Computed values

SiMoN2 (P63/mmc) was studied in DFT (PBEsol), where its atomic volume equals 8.9 Å^3/atom.

Within DFT (PBE), orthorhombic Zr<sub>2</sub>HfTaGe<sub>4</sub> (Pmmm, no. 47) ((2+2) SL) is found to have an atomic volume of 18.7 Å^3/atom.

Within DFT (PBE), trigonal lanthanum lutetium oxide (LaLuO<sub>3</sub>) (P3m1, no. 156) is found to have an atomic volume of 14.7 Å^3/atom.

Within PET-OMat-S (machine-learned potential), monoclinic Ag<sub>2</sub>CuSn (Pm, no. 6) is found to have an atomic volume of 17.9 Å^3/atom.

Within DFT (r2SCAN), Na2TaNbO6 (Pmm2) (2 + 2 superlattice) is found to have an atomic volume of 12.4 Å^3/atom.

orthorhombic Li<sub>2</sub>MgAg (Pmmm, no. 47) ((3+3) SL) was studied in SevenNet-0 (machine-learned potential), where its atomic volume equals 18.2 Å^3/atom.

Within PET-MAD-S 1.6+D3(BJ) (machine-learned potential), tetragonal Mg<sub>2</sub>RbAgF<sub>6</sub> (P4/mmm, no. 123) ((2+2) SL) is found to have an atomic volume of 12.5 Å^3/atom.

tetragonal AgCuIn<sub>2</sub>Se<sub>2</sub>S<sub>2</sub> (P-4, no. 81) ((2+2) SL) was studied in DFT (PBE), where its atomic volume equals 25.2 Å^3/atom.

Within DFT (PBEsol), monoclinic MoWO<sub>6</sub> (P2<sub>1</sub>/m, no. 11) ((2+2) SL) is found to have an atomic volume of 13.9 Å^3/atom.

Within DFT (PBEsol), orthorhombic BaCaZrNbO<sub>6</sub> (Amm2, no. 38) ((2+2) SL) is found to have an atomic volume of 13.7 Å^3/atom.

tetragonal AlInB<sub>2</sub>Sb<sub>4</sub> (P-4m2, no. 115) ((2+2) SL) was studied in DFT (PBEsol), where its atomic volume equals 24.4 Å^3/atom.

Within rev-vdW-DF2, Sn2Ge2TeSSe2 (Pm) (superlattice with 2/2 periodicity) is found to have an atomic volume of 26.2 Å^3/atom.

orthorhombic ZrWGe<sub>2</sub>Si<sub>2</sub> (Amm2, no. 38) was studied in DFT (r2SCAN), where its atomic volume equals 15.6 Å^3/atom.

monoclinic HfZrCN (Pm, no. 6) ((2+2) SL) was studied in DFT (PBEsol), where its atomic volume equals 12.1 Å^3/atom.

monoclinic CsKPtC<sub>2</sub> (P2/c, no. 13) ((2+2) SL) was studied in DFT (r2SCAN), where its atomic volume equals 26.5 Å^3/atom.

cubic barium titanium oxide was studied in DFT (PBEsol), where its atomic volume equals 12.6 Å^3/atom. Experiment gives it a volume of 13.14 Å³/atom (298 K, diffraction).

tetragonal AgAu (P4/mmm, no. 123) ((1+1) SL) was studied in MACE-MPA-0 (machine-learned potential), where its atomic volume equals 18.0 Å^3/atom.

trigonal Cs<sub>2</sub>PtC<sub>2</sub> (P-3m1, no. 164) was studied in DFT (PBEsol), where its atomic volume equals 28.2 Å^3/atom. In the lab, Cs2PtC2 (P-3m1) shows a volume of 28.71 Å³/atom (diffraction).

Within DFT (PBEsol), monoclinic Pt<sub>3</sub>PdSi<sub>4</sub> (Pm, no. 6) is found to have an atomic volume of 14.8 Å^3/atom.

Within MACE-MPA-0+D3(BJ) (machine-learned potential), orthorhombic In<sub>3</sub>AlAs<sub>2</sub>P<sub>2</sub> (Amm2, no. 38) ((1+1) SL) is found to have an atomic volume of 25.6 Å^3/atom.

tetragonal BaSrMoWO<sub>6</sub> (P4/mmm, no. 123) ((2+2) SL) was studied in PET-OMat-S (machine-learned potential), where its atomic volume equals 14.0 Å^3/atom.

InGaAsP (Pmm2) (3 + 3 superlattice) was studied in GFN1-xTB (tight binding), where its atomic volume equals 24.6 Å^3/atom.

Within DFT (PBEsol), monoclinic HfTiTaNbN<sub>4</sub> (P2/m, no. 10) ((1+1) SL) is found to have an atomic volume of 10.4 Å^3/atom.

Within DFT (PBEsol), Sn2GeSiO8 (Pm) is found to have an atomic volume of 10.4 Å^3/atom.